At the HSE06 level, Pd3Se (space group P1) shows a mean density of states in a window of roughly ±0.4 eV centred on EF of 0.288 states/eV per atom.
At the r2SCAN level, HfZr3TiN5 (space group I4mm) shows a mean density of states in a window of roughly ±0.4 eV centred on EF of 0.359 states/eV per atom.
At the PBEsol level, KCuC2 (space group P4/mmm) shows a cell volume per atom of 21.9 Å³ per atom. In the lab, KCuC2 (P42/mmc) shows a volume of 22.92 Å³/atom (diffraction).
At the r2SCAN level, a neutral Th vacancy in RaThN2 (space group P63/mmc) (32-atom cell, from the pure elements) shows a formation energy E_f of 10.20 eV.
At the RPA@r2SCAN level, TaTi3Ru4 (space group Im-3m) shows an enthalpy of mixing ΔH_mix from the Pm-3m end members TiRu and TaRu of -32.06 meV per atom.
At the r2SCAN level, Ga5Al7 (space group C2/m) shows a minimum nearest-neighbour distance of 2.807 Å.
At the r2SCAN+rVV10 level, a (010) slab of Ti2VSi2Ge (space group Cmmm) (8.6 Å film) shows a work function φ of 3.89 eV.
According to PET-OMAD-S (machine-learned potential), Mg4TeS3 (space group Cm) has a bulk elastic modulus of 49 GPa.
At the LDA level, a sheet of MoTe2 (remark: doubtful: it includes the strain energy of another functional's geometry) shows a formation energy of -0.14 eV per atom.
At the r2SCAN+D4 level, an As atom occupying a S lattice site (As_S) (next to 3 Ca and 3 Sb) in Ca3Sb2S4Te2 (space group R-3m) (1 in 16) shows a net μ_spin per cell of 1 μ_B and a largest local magnetic moment (spin contribution) of 0.200 μ_B.
At the revTPSS level, a neutral Pt vacancy (V_Pt) (7-fold site) in Nb4Pt5Ge5 (space group C2) (28-atom cell, from the pure elements) (remark: doubtful: it includes the strain energy of another functional's geometry) shows a formation energy E_f of 2.14 eV.
According to PBEsol, Ti2RhNiSb2 (space group R3m) (remark: without LO-TO splitting) has a highest phonon wavenumber at q = 0 (without LO–TO splitting) of 238 cm-1.